[GGA-PBEsol] FePt3 (P4/mmm), at 6 GPa: volume = 14.0 Å³ per atom; vs measured: FePt3 (Pm-3m) at ambient pressure: volume 14.42 Å³/atom (diffraction)
[PBE+D3(BJ)] B2NP (Cm), under uniaxial strain of +1.2% in the [001] direction: volume = 9.6 Å³ per atom
[SevenNet-0 (machine-learned potential)] AgCuCoSn (F-43m): volume = 15.5 Å³ per atom
[GGA-PBE] Ni3Fe5 (Cmmm): volume = 11.5 Å³ per atom
[GGA-PBE] ZnSnN2 (R3m), at 3 GPa: volume = 13.8 Å³ per atom
[GGA-PBE] alumotantite (aluminum tantalate): volume = 10.3 Å³ per atom; vs measured: volume 10.06 Å³/atom (diffraction)
[MACE-MPA-0 (machine-learned potential)] BaSrNiSbO6 (F-43m): volume = 13.4 Å³ per atom
[LDA] ScGe2SbS5 (P3m1): volume = 20.0 Å³ per atom
[r²SCAN] SnCu2Ag (Pm): volume = 15.8 Å³ per atom
[GGA-PBEsol] Pt2Si (diplatinum silicide) (P63/mmc), at p = 4 GPa: volume = 14.3 Å³ per atom; vs measured: Pt2Si (I4/mmm) at ambient pressure: volume 15.49 Å³/atom (diffraction)
[GGA-PBE] hexagonal praseodymium(III) oxide, -1% biaxial strain parallel to (10-10): volume = 15.2 Å³ per atom; vs measured: unstrained Pr2O3 (P321): volume 15.40 Å³/atom (diffraction)
[GGA-PBE] Na4PNF2 (P3m1): volume = 17.0 Å³ per atom
[PET-OMat-S (machine-learned potential)] Pd3Au3Sn2 (Pmm2): volume = 17.9 Å³ per atom
[WC] Tl3AsSe3 (thallium arsenic selenide) (R3m), at p = 3 GPa: volume = 25.3 Å³ per atom; vs measured: Tl3AsSe3 (R3m) at ambient pressure: volume 28.50 Å³/atom (diffraction)
[PET-MAD-S 1.6 (machine-learned potential)] YScAl2N4 (Cmmm): volume = 11.0 Å³ per atom
[PBE+D3(BJ)] WS3 (tungsten trisulfide) (P6/mmm): volume = 27.4 Å³ per atom
[PET-OMAD-S (machine-learned potential)] Ga2PSb (P-4m2): volume = 24.0 Å³ per atom
[PBE+D3(BJ)] AuInO (Cmme): volume = 20.5 Å³ per atom
[LDA] VO2 (Fm-3m): volume = 8.4 Å³ per atom; vs measured: VO2 (P21/c): volume 9.84 Å³/atom (diffraction)
[PET-OMAD-S+D3(BJ) (machine-learned potential)] α-silicon nitride, under uniaxial strain of +1.6% in the [0001] direction: volume = 10.5 Å³ per atom; vs measured: unstrained Si3N4 (P31c): volume 10.49 Å³/atom (diffraction)
[GGA-PBEsol] HfSiO4 (hafnium silicate) (Cmmm), at p = 3 GPa: volume = 9.9 Å³ per atom; vs measured: HfSiO4 (I41/amd) at ambient pressure: volume 10.73 Å³/atom (diffraction)
[GGA-PBEsol] Co3IrGeSi3 (R3), at p = 5 GPa: volume = 11.4 Å³ per atom
[rSCAN] Tl3AsSe2S (Cm), +2.25% biaxial strain parallel to (001): volume = 30.0 Å³ per atom
[EAM (force field)] L12 Ni3Cu, at p = 8 GPa: volume = 10.7 Å³ per atom
[RPBE] Li3BiO4 (Pmn21): volume = 13.4 Å³ per atom
[r²SCAN] PtNi (Pm-3m), at p = 1.5 GPa: volume = 12.9 Å³ per atom
[GFN1-xTB (tight binding)] VTi7 (P-6m2), +1% biaxial strain parallel to (0001): volume = 17.6 Å³ per atom
[GGA-PBEsol] TiSiC2 (P3m1): volume = 11.5 Å³ per atom
[GGA-PBE] Fe5SiC2 (Fmm2): volume = 9.3 Å³ per atom
[LDA] SnZrS2Se2 (Cm), -2.4% biaxial strain parallel to (100): volume = 22.5 Å³ per atom
[GGA-PBEsol] BiCuPd2 (P-6m2): volume = 18.8 Å³ per atom
[MACE-MPA-0+D3(BJ) (machine-learned potential)] TiPbY2O6 (R32): volume = 14.8 Å³ per atom